Simulation summary

Within r²SCAN+rVV10, BaRaSiS4 (Pnma, No. 62) is found to have a volume of 26.9 Å³ per atom.

Mg3BaRbAs3 (P4/nmm, No. 129) was studied in r²SCAN+rVV10, where its volume equals 26.4 Å³ per atom.

Within r2SCAN meta-GGA, RhSbO4 (Cmmm, No. 65) (NSP calculation) is found to have a volume of 11.1 Å³ per atom.

Within DFT (PBE), Li10Si2As (P-6m2, No. 187) is found to have a volume of 17.1 Å³ per atom.

Pd2CoNb (I4/mmm, No. 139) was studied in r2SCAN meta-GGA, where its volume equals 14.6 Å³ per atom.

Within r2SCAN meta-GGA, PtIrRh (I4mm, No. 107) is found to have a volume of 14.4 Å³ per atom.

Li4Ni3NbO8 (R-3m) was studied in r2SCAN meta-GGA, where its volume equals 9.0 Å³ per atom.

Cs2HfF6 (P-3m1) was studied in r2SCAN meta-GGA, where its volume equals 19.5 Å³ per atom. Measurements on Cs2HfF6 (P-3m1) find a volume of 19.65 Å³/atom (diffraction).

FeK3O4 (I-42m, No. 121) was studied in DFT (PBE), where its volume equals 20.6 Å³ per atom. When FeK3O4 (Pnma) is measured, the volume is 17.15 Å³/atom (diffraction).

Mo3S2Cl6 (Cm, No. 8) was studied in DFT (PBEsol), where its volume equals 22.2 Å³ per atom.

RhTe3 (Im-3, No. 204) was studied in r²SCAN+rVV10, where its volume equals 27.4 Å³ per atom.

FeCoSe4 (P21/c, No. 14) was studied in r²SCAN+rVV10, where its volume equals 16.3 Å³ per atom.

BiMgLa (I4/mmm, No. 139) was studied in r2SCAN meta-GGA, where its volume equals 29.7 Å³ per atom.

NiRb2Cl5 (P4/mmm, No. 123) was studied in r²SCAN+U+rVV10, where its volume equals 28.1 Å³ per atom.

Within r²SCAN+D4, PNH3Br3 (P-1, No. 2) is found to have a volume of 20.0 Å³ per atom.

Within r2SCAN meta-GGA, Co2Mn (I4/mmm, No. 139) is found to have a volume of 11.6 Å³ per atom.

Co4VTiSi2 (P4/mmm, No. 123) was studied in r2SCAN meta-GGA, where its volume equals 11.4 Å³ per atom.

RuP4H4 (I222, No. 23) was studied in r2SCAN meta-GGA, where its volume equals 12.1 Å³ per atom.

Within r²SCAN+rVV10, GaScCs2Br6 (Fm-3m, No. 225) is found to have a volume of 34.8 Å³ per atom.

YSb (R-3m, No. 166) was studied in r²SCAN+rVV10, where its volume equals 30.2 Å³ per atom. Measurements on YSb (Fm-3m) find a volume of 29.28 Å³/atom (diffraction).

OsInO4 (P-421m, No. 113) was studied in r2SCAN meta-GGA, where its volume equals 11.8 Å³ per atom.

Within DFT (PBE), Co17Sr2 (R-3m, No. 166) is found to have a volume of 13.3 Å³ per atom.

Within r2SCAN meta-GGA, PtGdSi (P-6m2, No. 187) is found to have a volume of 20.4 Å³ per atom.

half-Heusler LiZnAs (F-43m) was studied in r²SCANh, where its volume equals 17.2 Å³ per atom.

Within r²SCAN+rVV10, Hg6Cs2Te7 (P42nm, No. 102) is found to have a volume of 37.8 Å³ per atom.

Within r2SCAN meta-GGA, T′-CuLa2O4 is found to have a volume of 14.4 Å³ per atom. Measurements on CuLa2O4 (Cmce) find a volume of 13.63 Å³/atom (diffraction).

Within r²SCAN+U, alpha-quartz GeO2 is found to have a volume of 13.6 Å³ per atom. In experiments on it, the volume is 13.53 Å³/atom (diffraction).

Within r2SCAN meta-GGA, ReMgB (Fddd, No. 70) is found to have a volume of 13.6 Å³ per atom.

γ-CuI (F-43m) was studied in HSE06+D3, where its volume equals 26.5 Å³ per atom. In the lab, CuI (F-43m) shows a volume of 27.74 Å³/atom (diffraction).

Ca3La8Ni8 (R-3m) was studied in r2SCAN meta-GGA, where its volume equals 31.2 Å³ per atom.

β-LiAsSe2 was studied in r2SCAN meta-GGA, where its volume equals 22.8 Å³ per atom. When it is measured, the volume is 21.74 Å³/atom (100 K, diffraction).

Rb2HgPdCl6 (I4/mmm) was studied in HSEsol, where its volume equals 28.5 Å³ per atom.